As measured, unstrained CdGa2O4 (Fd-3m) has a band gap of 3.5 eV (powder, diffuse reflectance).
Q: What does HSE06@PBE give for spinel cadmium gallate (-2% axial strain in the [110] direction)?
A: The calculated energy gap is 3.00 eV.

Task: estimate the PBE0 result for alpha-quartz-type iron phosphate (biaxially strained by -1.5% in the (11-20) plane) (remark: not the ground state).
Answer: calculated energy gap 4.80 eV